compound; symmetry; functional; result; experimental value
cubic HgI; Pm-3m; r2SCAN+D3(BJ); "density of states within about 0.2 eV of the Fermi level 0.328 states/eV per atom; mean Fermi velocity 8.647 10⁵ m/s; energy relative to the I4/mmm structure 284.7 meV/atom"; -
orthorhombic TiSi2; Immm; PBE; volume 14 Å³ per atom; TiSi2 (Fddd): volume = 14.14 Å³/atom (diffraction)